DFT results

MoAsI [No. 160], +2% strain applied along the [1-100] axis; PBE+D3(BJ); calculated band gap: 0.00 eV
zinc-blende aluminum antimonide; PBE0; calculated band gap: 2.36 eV; vs measured: band gap 1.68 eV (27 K)
In6Ga2Te3Se5 [Pm], +2% biaxial strain in the (001) plane, other dimensions held; HSE06@PBE; calculated band gap: 0.21 eV
gallium aluminum nitride GaAl₂N₃ [No. 156], +1% equibiaxial strain in (11-20); HSE06@PBE; calculated band gap: 4.13 eV; vs measured: GaAl2N3 (alloy, P63mc): band gap 4.87 eV (film, optical transmittance and reflectance)
ilmenite-type lithium niobate; HSE06@PBE; calculated band gap: 5.90 eV; vs measured: LiNbO3 (R3c): band gap 4.0 eV (approximate)
niobium molybdenum arsenide NbMo₃As₄ [No. 6]; optB86b-vdW; calculated band gap: 0.00 eV
SnZrSi₂O₈ [No. 71], -4.5% equibiaxial strain in (001); DFT-r2SCAN; calculated band gap: 4.03 eV
Ag2CuIn [P3m1], +6.75% shear strain between [11-20] and [0001]; DFT-PBE; calculated band gap: 0.00 eV
hafnium zirconium titanium nitride HfZrTi₄N₆ [No. 5]; rev-vdW-DF2; calculated band gap: 0.00 eV
Cs4InNbBr12 [R-3m], +0.8% uniaxial strain along [11-20]; HSE06@PBE; calculated band gap: 2.06 eV
tungsten molybdenum silicide WMo₂Si₆ [No. 21]; DFT-r2SCAN (remark: doubtful: so small a gap may close between the k-points); calculated band gap: 0.04 eV
Ga5P2As2Sb [Imm2]; DFT-PBEsol; calculated band gap: 0.43 eV